Within DFT (LDA), orthorhombic La2Ag2ZnHgGa4 [C222] is found to have a density of states within about 0.2 eV of the Fermi level of 0.350 states/eV per atom. Within MGGAC, InAl3N4 [P3m1] (on the lattice of GaAl3N4) is found to have a calculated band gap of 2.27 eV. tetragonal ordered Sr0.5Ca0.5O [P-4m2] was studied in r2SCAN+D4, where its highest zone-centre vibration of the computed cell equals 445.0 cm⁻¹ and its energy of mixing from CaO and SrO in the F-43m structure equals 13.78 meV/atom. orthorhombic W2Cr3Fe [Amm2] was studied in MACE-MPA-0 (machine-learned potential), where its energy of formation equals 0.14 eV per atom. Within DFT-PBEsol, trigonal Sr3Au2Mg2P4 [P-3m1] is found to have an energy of formation of -0.97 eV per atom. rhombohedral Na2SrGeCl6 [R3] was studied in DFT-r2SCAN, where its volume equals 27.0 Å³ per atom. MgCd3SeTe3 [P3m1] (+1.5% uniaxial strain along [11-20]) was studied in LAK, where its energy relative to the unstrained cell equals 0.963 meV/atom and its uniaxial stress, positive in tension equals 0.594 GPa. Within B1WC, rhombohedral In2GaAlP4 [R3m] is found to have a calculated smallest direct gap of 1.805 eV. orthorhombic La2IrPd [Amm2] was studied in HISS, where its calculated band gap equals 0.00 eV. Within DFT-r2SCAN, orthorhombic HgSe [Cmc21] is found to have a volume of 29.6 Å³ per atom. When HgSe (F-43m) is measured, the volume is 28.07 Å³/atom (diffraction). Within DFT (LDA), monoclinic Sn4SSeTe2 [Pm] is found to have a calculated band gap of 0.45 eV. Within optB86b-vdW, monoclinic FeC2N2SeS [Cm] (remark: not the ground state) is found to have a net moment of 0.57 μB per atom. Within MACE-MPA-0 (machine-learned potential), MgScTiCSn [Pmmm] (+0.75% uniaxial strain along [010]) (remark: without LO-TO splitting) is found to have a top optical phonon of 435 cm⁻¹. Ti3S5Se [R3] was studied in HSE06+D3(BJ) (remark: without LO-TO splitting), where its top optical phonon equals 407 cm⁻¹. tetragonal TiVCo2Bi2 [P-4m2] was studied in PET-OMat-S (machine-learned potential), where its shear modulus (Hill average) equals 49.34 GPa, its Young's modulus (Hill average) equals 130.4 GPa, its elastic constant C11 equals 183.9 GPa, its elastic constant C12 equals 103.9 GPa, its elastic constant C13 equals 75.14 GPa and its elastic constant C33 equals 217.8 GPa. rhombohedral SrLaSbS [R3m] was studied in DFT-HSE06, where its calculated band gap equals 0.61 eV. Within PET-OMat-S (machine-learned potential), cubic Mg6GeO8 [Fm-3m] (pressurized to 6 GPa) is found to have a mean lattice thermal conductivity at 300 K of 16.41 W/(m K) and a mean lattice thermal conductivity at 300 K with a single isotope of each element of 16.94 W/(m K). Within HSE06+D3(BJ), Hg4TeSe3 [Pm] is found to have a volume of 27.6 Å³ per atom. Within DFT-r2SCAN, rhombohedral CdMg3Se3Te [R3m] is found to have an energy of formation of -1.19 eV per atom. BaHBrCl [Pm] (-1% biaxial strain in the (001) plane) was studied in r2SCAN+D4, where its energy relative to the unstrained cell equals 0.766 meV/atom and its mean in-plane stress, positive in tension equals -0.477 GPa. tetragonal PtPdAgGa [P4mm] was studied in PBEsol+SOC, where its density of states within about 0.2 eV of the Fermi level equals 0.274 states/eV per atom and its mean Fermi velocity equals 8.766 10⁵ m/s. Within DFT-r2SCAN, YMoN3 [Pmc21] is found to have a lowest optical phonon at the zone centre (negative if imaginary) of 100.8 cm⁻¹. monoclinic Cu2ZrTe3 [C2/m] (pressurized to 2 GPa) was studied in DFT-r2SCAN, where its longest distance from Zr to its first shell of neighbours equals 3.083 Å and its change in volume equals -4.119 %. monoclinic SnPt2S2Te3Se [Cm] was studied in DFT (LDA) (remark: doubtful: it includes the strain energy of another functional's geometry), where its energy of formation equals -0.34 eV per atom. Within HSEsol, tetragonal AgZn2AlTe4 [I-42m] (pressurized to 1.5 GPa) is found to have a volume of 28.1 Å³ per atom. orthorhombic ZnGa2GeN4 [Pmm2] was studied in DFT-HSE06, where its calculated band gap equals 1.76 eV. In the lab, ZnGa2GeN4 (alloy, P63mc) shows a band gap of 3.02 eV. CsBeBrCl2 [Cc] was studied in DFT-r2SCAN, where its volume equals 31.4 Å³ per atom. Within r2SCAN+D4, KSbTe2 [R3m] is found to have a volume of 35.5 Å³ per atom. Within WC+SOC, tetragonal SrMg2La [P4/mmm] is found to have a density of states within about 0.2 eV of the Fermi level of 0.929 states/eV per atom. cubic NaCaAlH6 [F-43m] was studied in LDA (VWN), where its mean electron mass equals 0.52 electron masses. AuNiSb2 [P-3m1] was studied in vdW-DF3-opt2, where its volume equals 20.5 Å³ per atom. Within MN15-L, hexagonal NbMoCN [P-6m2] is found to have a density of states within about 0.2 eV of the Fermi level of 0.302 states/eV per atom.